We ran HSE06@PBE on GeSi2N4 (Pm) (+1% biaxial strain in the (001) plane) and found that its calculated band gap is 4.70 eV. When CuSi2 (I4/mcm) is calculated with DFT-PBE, the calculated band gap is 0.00 eV. We ran DFT-PBEsol on 3R-CaSi2 (R-3m) (started as R-3m (form 1)) and found that its calculated band gap is 0.00 eV. As measured, CaSi2 (R-3m) has a band gap of 0 eV (3-layer polytype, metallic, no gap). We ran WC on InZr2C MAX phase and found that its calculated band gap is 0.00 eV. We ran WC on Sn6SSe5 (C2/m) and found that its calculated band gap is 0.00 eV. When ordered BeI1.25Br0.75 (P1) (-1.5% biaxial strain in the (001) plane, other dimensions held) is calculated with GLLB-SC, the calculated band gap is 6.71 eV. When Ga2MoB2 (Imm2) (on the lattice of MoAl2B2) is calculated with DFT-PBEsol, the calculated band gap is 0.00 eV. When a sheet of BiScSTe2 (+2% biaxial strain in its plane) is calculated with DFT-HSE06, the calculated band gap is 1.38 eV. We ran DFT-PBEsol on AlIn2YN4 (I-4m2) and found that its calculated band gap is 0.16 eV. When GaIn2As3 (P3m1) (on the lattice of In2GaSb3) is calculated with DFT-HSE06, the calculated band gap is 0.00 eV. We ran DFT-PBE on Nb2LiNaO6 (R3) (-0.8% biaxial strain in the (11-20) plane) and found that its calculated band gap is 3.20 eV. We ran rSCAN on Zr4AlGe (P-6m2) (on the lattice of Zr4AlPb) and found that its calculated band gap is 0.00 eV. When RbCsClI (P4mm) (-3.6% biaxial strain in the (001) plane, other dimensions held) is calculated with GW (G0W0@LDA), the calculated band gap is 6.39 eV. We ran DFT-r2SCAN on Ga5P3AsSb (Cm) (remark: doubtful: the gap is so narrow that the bands may be crossed or inverted) and found that its calculated band gap is 0.14 eV. When Ti3V2Ge3 (P63/mcm) is calculated with SCAN, the calculated band gap is 0.00 eV. When HfN (P6_3mc) is calculated with vdW-DF-cx, the calculated band gap is 0.00 eV. Measurements on HfN (Fm-3m) find a band gap of 0 eV (a metal, no gap).